Benchmark for TmRuGa3 (Pm-3m)

Volume. Calculations give 16.92 Å³/atom with r²SCAN. In the lab it is 17.09 Å³/atom (diffraction).